| compound | functional | a-axis refractive index at 589 nm | refractive index for 589 nm light polarised parallel to the b-axis | real part of the refractive index for E ∥ c at 589 nm | experiment |
|---|---|---|---|---|---|
| β-K2SO4-type Ba2SiO4 | r2SCAN shifted to the HSE06 gap | 1.83 | 1.81 | 1.81 | refractive index 1.81 (at 589 nm, least principal value, immersion), refractive index 1.83 (at 589 nm, greatest principal value, immersion) |